- As$_4$S$_2$TeSeCl$_4$ [Cm]: rev-vdW-DF2 (remark: doubtful: it relaxed to a cell whose proportions differ from the given one's by over 8%) volume 24.1 Å³/atom
- TaHg$_5$ [P4/mmm]: TM volume 21.0 Å³/atom
- PdAu$_2$ [Cmmm]: EAM (force field) volume 16.2 Å³/atom
- palladium metaarsenate [P$\bar{3}$1m], +1% biaxial strain in the (10-10) plane: DFT-PBEsol volume 10.8 Å³/atom
- MgLa$_3$N [Pmmm]: DFT-r2SCAN volume 28.1 Å³/atom
- Na$_2$ZnSnSe$_4$ [I$\bar{4}$2m], at 4 GPa: WC volume 21.2 Å³/atom
- Ti$_2$Co$_2$Cu$_2$PbAl [P$\bar{4}$m2]: DFT-r2SCAN volume 13.8 Å³/atom
- CaUSi4 [I-4m2]: DFT-PBEsol volume 18.3 Å³/atom
- L12 TiCo3 [Pm-3m], +0.8% uniaxial strain along [111]: CHGNet 0.3.0 (machine-learned potential) volume 11.7 Å³/atom; vs expt.: unstrained TiCo3 (Pm-3m): volume 11.80 Å³/atom (diffraction)
- Au$_2$SnSb$_2$ [R$\bar{3}$m], +3% biaxial strain in the (0001) plane: DFT-HSE06 volume 24.1 Å³/atom
- monoclinic Al₄GaInAs₄P₂ [Cm]: r²SCAN+D3(BJ) volume 22.6 Å³/atom
- TlSiP [R3m]: DFT-HSE06 volume 24.5 Å³/atom
- BaAt$_2$ [P$\bar{3}$m1]: HSE06+D3 volume 56.1 Å³/atom
- Nb$_2$Ni$_7$ [C2/m]: DFT-r2SCAN volume 11.9 Å³/atom
- In7GaN5As3 [P3m1]: DFT-PBEsol volume 19.0 Å³/atom
- Mo3NbW2Ag2 [Pmm2], at 3 GPa: DFT-PBEsol volume 15.9 Å³/atom
- NiCu6Zn [P4/mmm], +0.75% biaxial strain in the (001) plane: DFT-r2SCAN volume 11.6 Å³/atom
- Mg$_3$MnN$_2$O [P4/mmm]: CHGNet 0.3.0 (machine-learned potential) volume 11.2 Å³/atom
- Fe$_5$Al$_3$ [Cmmm]: BEEF-vdW (remark: doubtful) volume 11.9 Å³/atom
- Mn2Pd3Ag4Au2 [C2/m], spins alternating (001) planes: DFT-HSE06 volume 16.6 Å³/atom
- Cu2CdGeTe4 [Ama2]: DFT-r2SCAN volume 28.8 Å³/atom
- Cr$_3$Rh$_4$ [I4/mmm]: DFT-r2SCAN volume 12.8 Å³/atom
- TiSn3S6Se2 [C2]: DFT-PBEsol volume 23.1 Å³/atom
- NaLi$_2$AgI$_4$ [I$\bar{4}$2m]: r²SCAN+D3(BJ)-ATM volume 35.3 Å³/atom
- Ti$_4$AlC$_2$O [P$\bar{6}$m2]: OFR2 volume 11.8 Å³/atom
- Ru$_6$PtPd [Fm$\bar{3}$m]: DFT-PBEsol volume 13.6 Å³/atom
- C$_6$H$_6$IAs [P2$_1$/m]: rVV10 volume 13.4 Å³/atom
- MgZr$_4$N$_5$ [Immm]: PET-MAD-S 1.6 (machine-learned potential) volume 11.8 Å³/atom
- CsAg$_3$F$_6$ [Cmmm]: DFT-r2SCAN volume 17.5 Å³/atom
- Sc$_2$Ir$_4$SnGe [P4/nmm]: HISS volume 15.5 Å³/atom
- Hg$_4$ZnSeTe$_4$ [I$\bar{4}$m2], -2% biaxial strain in the (001) plane: DFT-r2SCAN volume 32.4 Å³/atom
- Y$_2$Pd$_2$In [P4/mbm]: DFT-PBEsol volume 21.3 Å³/atom